DFT results

When monoclinic ordered Hf0.25Ti0.75Si (space group Pm) (+2.4% uniaxial strain along [001], other dimensions held) is calculated with DFT-PBEsol, the calculated band-gap energy is 0.00 eV.
We ran MACE-MPA-0+D3(BJ) (machine-learned potential) on monoclinic In7N2P3As2 (space group Cm) and found that its ΔEf is -0.06 eV/atom.
When trigonal TaMoS2Se2 (space group P3m1) (-1.5% biaxial strain in the (0001) plane) is calculated with DFT-r2SCAN, the calculated band-gap energy is 0.00 eV.
When monoclinic zinc tin fluoride (ZnSnF6) (space group Pm) (+1% biaxial strain in the (100) plane) is calculated with PBE+D3(BJ), the average volume per atom is 13.5 Å³ per atom. Experiment gives unstrained ZnSnF6 (R-3) a volume of 13.55 Å³/atom (diffraction).
When orthorhombic scandium tantalum oxide (ScTaO4) (space group Pnc2) (-0.8% uniaxial strain along [001]) is calculated with MACE-MPA-0 (machine-learned potential), the lowest zone-center optical phonon frequency (negative if imaginary) is 124.0 cm^-1.
When B1 ScS (+1.5% biaxial strain in the (110) plane) is calculated with DFT-r2SCAN, the lowest zone-center optical phonon frequency (negative if imaginary) is 285.0 cm^-1.
When rhombohedral SiC (space group R-3m) is calculated with GFN1-xTB (tight binding), the average volume per atom is 11.7 Å³ per atom. When SiC (R3m) is measured, the volume is 10.33 Å³/atom (diffraction).
We ran DFT (LDA) on orthorhombic Fe3MnPt3Ni5 intermetallic (space group Pmmm) and found that its net magnetization is 1.37 Bohr magnetons per atom.